With DFT (r2SCAN), we obtain for CrRh4NiAl2 [P4/mmm, no. 123] (constrained to the CrRh4NiGa2 lattice) a calculated energy gap of 0.00 eV.
With hybrid DFT (HSE06), we obtain for LaCu2O4 [I41/a] a calculated energy gap of 0.00 eV.
Calculations on WZ InP with DFT (PBEsol) yield a calculated energy gap of 0.66 eV. In experiments on InP (P63mc), the band gap is 1.42 eV (nanostructure, 300 K, photoluminescence).
With PBE0, we obtain for AuBiO2 [C2/m, no. 12] a calculated energy gap of 2.42 eV.
With hybrid DFT (HSE06), we obtain for Ag5Au2 [I4/mmm, no. 139] ((100) plane strained biaxially by +2%) a calculated energy gap of 0.00 eV.
Calculations on MgAl2Se4 [P-42m, no. 111] (chemically ordered, P222) with hybrid DFT (HSE06) yield a calculated energy gap of 3.08 eV.
Calculations on CHN5O3 [Cc] (-2.4% uniaxial strain along [001]) with rVV10 yield a calculated energy gap of 2.94 eV.
With r2SCAN+D3(BJ)-ATM, we obtain for C8H4N2Se2 [P21/c, no. 14] (at a pressure of 1.5 GPa) a calculated energy gap of 2.83 eV.
With r2SCAN0, we obtain for brannerite-type ZnV2O6 ((010) plane strained biaxially by -3%) a calculated energy gap of 4.46 eV. In the lab, unstrained ZnV2O6 (C2/m) shows a band gap of 2.09 eV (powder, diffuse reflectance).
With B1WC, we obtain for 3R-ScCuO2 ((0001) plane strained biaxially by +4.5%) a calculated energy gap of 3.57 eV. Experiment gives unstrained ScCuO2 (3-layer polytype, R-3m) an optical gap of 3.88 eV (powder, UV-vis absorption spectra).
With hybrid DFT (HSE06), we obtain for ordered Rb0.5Li1.5S [C2/m, no. 12] a calculated energy gap of 4.20 eV.
Calculations on Hg5Sn2S7 [C2/m] (at 2 GPa) with hybrid DFT (HSE06) yield a calculated energy gap of 0.00 eV.